- ZnHg$_{2}$Cs$_{2}$Te$_{4}$ (Ibam): HSE06 calculated smallest direct band-gap energy E$_{g}$,dir 2.10 eV, calculated E$_{g}$^SOC 1.66 eV
- CrGaF$_{6}$ (R$\bar{3}$): r²SCAN+U density 4.21 g/cm3, formation energy with respect to competing phases 1 meV atom⁻¹
- MgHgSn2P4 (I-42m), (100) surface: r²SCAN+rVV10 surface energy per unit area 0.74 J/m^2
- ZrSc$_{4}$P$_{5}$ (Immm): linear response in r²SCAN λ$_{e}$-ph 0.20
- LaP$_{3}$N$_{6}$ (Pa$\bar{3}$): r2SCAN enthalpy of formation -0.91 eV/atom
- Be$_{4}$MoC$_{3}$ (P6$_{3}$/mmc): HSE06 calculated band gap 0.86 eV
- pyrargyrite silver thioantimonite: DD-RSH-CAM with spin-orbit coupling calculated bandgap difference (lowest direct − fundamental, DD-RSH-CAM) 0.59 eV
- Cr$_{2}$Ni$_{2}$Ge$_{2}$O$_{9}$ (P$\bar{3}$c1), temperature: 300, mass of: Cr, mass: 27.0: Boltzmann equation in r²SCAN+U, with Cr's mass set to 27 mean phonon Γ/ω at room temperature (r2SCAN+U BTE, atomic mass of one species altered) 0.93 %, relative coherence contribution to the lattice thermal conductivity at room temperature (BTE, r2SCAN+U, mass of one element modified) 2.91 %, four-phonon scattering fraction for heat-carrying phonons at room temperature (BTE, r2SCAN+U, one element's mass changed) 2.3 %, κ-weighted median phonon MFP at room temperature with mass substitution on one element (Boltzmann transport, r2SCAN with Hubbard U) 112.9 nm
- RhMnO$_{4}$ (I4$_{1}$md): r²SCAN+U enthalpy of formation -1.42 eV/atom
- Ca$_{2}$Cs (P6$_{3}$/mmc): r2SCAN (remark: the magnetic order is undecided) total magnetic moment per atom 0.00 μB/atom
- Y$_{2}$Sr$_{9}$O$_{12}$ (P$\bar{3}$m1): r²SCAN+rVV10 density 5.16 g/cm3, formation energy with respect to competing phases 15 meV atom⁻¹, cohesive energy per atom 5.85 eV/atom
- TcMnN (P6$_{3}$mc), (0001) surface: r2SCAN surface energy per unit area 2.14 J/m^2
- GaBi (Pbcm): r²SCAN+rVV10 ratio of the two largest principal plasma energies (smaller/larger) 0.52, solar absorptivity of a planar surface 33 %, luminous transmittance in daylight (10 nm film) 16 %, plasmonic quality factor −ε$_{1}$/ε$_{2}$ at 633 nm 0.58, reflectance at 633 nm 71 %, 633 nm reflectivity contrast between light polarizations 28 points
- TaSbO$_{4}$ (Pna2$_{1}$): HSE06 calculated smallest direct band-gap energy E$_{g}$,dir 4.16 eV [measured: band gap = 3.7 eV (powder, diffuse reflectance)]
- Ni3ZnSi2 (P6/mmm), spin-orbit: if heavy: r2SCAN electrical resistivity of a square nanowire 8 nm wide at room temperature (r2SCAN, with any SOC correction) 10.2 μΩ-cm
- AcBr3 (R-3c): r²SCAN, without spin-orbit coupling, over all directions m$_{e}$* 0.92 mₑ
- Au$_{3}$Pd$_{2}$ (Cmcm): r2SCAN compression modulus 167 GPa
- Cu$_{4}$SrO$_{8}$ (P4/m), temperature: 300: Boltzmann equation in PET-MAD, on a structure that the potential relaxed and DFT didn't orientationally averaged κ$_{ph}$ at room temperature from the BTE with MLIP force constants 4.44 W/m-K, BTE-calculated κ$_{latt}$ in the direction of easiest heat flow at room temperature (ML interatomic potential) 12.09 W/m-K, min. principal κ$_{L}$ (300 K, BTE, MLIP) 0.61 W/m-K, κ$_{L}$,max/κ$_{L}$,min at room temperature (MLIP, BTE) 19.70, isotopically pure mean κ$_{L}$ at room temperature (MLIP, BTE) 4.52 W/m-K, MLIP-BTE average phonon linewidth normalized by frequency at room temperature 5.70 %
- InZn$_{2}$OF$_{5}$ (Pmn2$_{1}$): r²SCAN+rVV10 density 5.42 g/cm3, formation energy with respect to competing phases 51 meV atom⁻¹, cohesive energy per atom 3.96 eV/atom
- Fe$_{4}$NaB$_{2}$N$_{2}$F$_{10}$ (P2$_{1}$): r²SCAN+U largest atom-resolved magnetic moment 3.98 μ_B, magnetic polarization J 0.00 T, E(lowest non-FM order) − E(FM) -25 meV per magnetic atom
- Mg$_{5}$LaSb$_{9}$Se$_{9}$S$_{11}$ (Cm), (001) surface: r2SCAN surface energy per unit area 0.07 J/m^2
- TiBr2 (P63/mmc): HSE06+D3 largest atom-resolved magnetic moment 1.40 μ_B, magnetic polarization J 0.00 T, E(lowest non-FM order) − E(FM) -169 meV per magnetic atom
- Si$_{2}$C$_{5}$ (Pna2$_{1}$): r²SCAN, quasi-harmonic to first order r2SCAN-calculated average linear thermal expansivity at room temperature 10.0 ppm/°C, mean linear CTE (300–1000 K, r2SCAN) 10.9 ppm/°C, mode-averaged Grüneisen parameter at room temperature calculated with the r²SCAN functional 0.65, r2SCAN thermal pressure coefficient at room temperature 1.36 MPa/K, r2SCAN a-axis CTE at room temperature 17.9 ppm/°C, r2SCAN b-axis CTE at room temperature 5.2 ppm/°C
- CuOs$_{5}$V$_{3}$Ge (R3m), element: Ge: r²SCAN, harmonic RMS displacement of Ge along one axis at 298 K (r2SCAN) 0.061 angstrom